First-principles data

Bi2O3 (space group No. 164) | PBE+D3(BJ) | mean atomic volume 15.8 Å³/atom; vs observed: Bi2O3 (P-421c): volume 16.88 Å³/atom (diffraction)
Sr2HfRuO6 (space group No. 87), uniaxial strain ∥ [100]: +0.8% | SevenNet-l3i5 (machine-learned potential) | mean atomic volume 13.3 Å³/atom
NaSr2O6I (space group No. 225) | HSE06@PBE | calculated E_gap 4.42 eV
zinc-blende AlP (space group No. 216), uniaxial strain ∥ [001]: -0.75% | BLYP+D3(BJ) | calculated direct band gap 3.702 eV; vs observed: unstrained AlP (cubic, F-43m): smallest direct gap 3.6 eV (4.2 K, at Γ point)
CdCl2, sheet | GGA-PBE | lowest ω_opt(Γ) (< 0 if imaginary) 115.3 cm⁻¹
Sc4AlGaN6 (space group No. 5) | PET-OMAD-S (machine-learned potential) | heat of formation -1.59 eV/atom
LiBi (space group No. 123), external pressure of 1 GPa | r²SCAN (remark: doubtful; without LO-TO splitting) | top zone-centre optical mode 262 cm⁻¹
Na5Mn4FeO10 (space group No. 166) | r²SCAN | net magnetic moment μ 1.05 Bohr magnetons per atom
Cd4MnS5 (space group R3m), -1% biaxial strain in the (0001) plane | LDA+U | highest spin magnetic moment among all atomic sites 4.459 Bohr magnetons
Hf3Si3N8 (space group No. 5) | rSCAN (remark: doubtful: it includes the strain energy of another functional's geometry) | heat of formation -1.46 eV/atom
Al2AsP (space group P-4m2), -0.5% uniaxial strain along [110] | MACE-MPA-0 (machine-learned potential) | strain-induced change in total energy 0.119 meV/atom | uniaxial tensile stress (negative in compression) -0.347 GPa
Pt2NiAg2Cu7 (space group Pmm2), -1% biaxial strain in the (001) plane | EAM (force field) | mean atomic volume 12.8 Å³/atom